Benchmark for TiRuSi (Ima2)

Volume: calculated: r2SCAN 14.1 Å³/atom; PBE 14.31 Å³/atom | expt.: 14.16 Å³/atom (diffraction)